Calculated properties

- Ga₂Y₂Ge (C2/m): r2SCAN permittivity at 633 nm (ε1) 5.4, permittivity at 633 nm (ε2) 18
- CaPdSn2 (P21/m): r2SCAN interband ε2 (0.5 eV) 32, interband ε2 (0.75 eV) 28, interband ε2 (1 eV) 19, interband ε2 (1.25 eV) 15, interband ε2 (1.5 eV) 14, interband ε2 (2 eV) 13
- KPb2ScCl8 (P2/m): HSE06 theoretical band gap 4.21 eV
- Al₃Ga₂IrSc₃ (P-62m): r2SCAN states at the Fermi level 0.32 per eV per atom
- CrAg₂K₃F₉ (P-3m1): r2SCAN+U states at the Fermi level 0.19 per eV per atom
- IrCoHf₂Sb₂ (Pm): r2SCAN electrons per atom (filled shells, Sb 5s) 1.5, band centre from the valence band top (filled shells, Sb 5s) -10.27 eV, electrons per atom (filled shells, Sb 5p) 3.6, band centre from the valence band top (filled shells, Sb 5p) -3.76 eV
- Hf2Ru5ZnB2 (P4/mbm): r2SCAN permittivity at 633 nm (ε1) 7.8, permittivity at 633 nm (ε2) 16
- In₄Rh₂Zr₅ (Pbam): r2SCAN states at the Fermi level per eV per atom of its element (Zr 4d) 0.36, states at the Fermi level per eV per atom of its element (Rh 4d) 0.20, states at the Fermi level per eV per atom of its element (In 5s) 0.015, states at the Fermi level per eV per atom of its element (In 5p) 0.12
- AuTc₂Zr₃ (P4/mmm): r2SCAN energy of formation -0.53 eV per atom
- AlW₂V (P4₂/mmc): r2SCAN states at Fermi level with spin-orbit coupling 0.38 per eV per atom, cohesive energy with spin-orbit coupling 5.99 eV/atom
- Na2CaThSe4 (P2/m): r2SCAN+rVV10 distance to the next valence band 0.00 eV
- In₃Ni₂Mg₈ (Cmmm): r2SCAN resistivity times mean free path along worst axis 27.2 ×10⁻¹⁶ Ω m²
- monoclinic Cr₂Rb₂O₇ (P2₁/c): r2SCAN volume 18.2 Å³ per atom [experiment: volume 18.22 Å³/atom (diffraction)]
- BaRbBr₃ (Pnma): r2SCAN+rVV10 mean electron mass 0.67 electron masses
- Ga₄Cu₃IrLa₂ (P-4m2): r2SCAN electrons per atom (filled shells, Cu 3d) 9.7, band centre from the Fermi level (filled shells, Cu 3d) -3.31 eV, electrons per atom (filled shells, Ga 4s) 1.2, band centre from the Fermi level (filled shells, Ga 4s) -6.50 eV, electrons per atom (filled shells, Ga 4p) 2.3, band centre from the Fermi level (filled shells, Ga 4p) -2.72 eV
- Mg2ZnAl (Pmmm): r2SCAN resistivity times mean free path along worst axis 9.04 ×10⁻¹⁶ Ω m²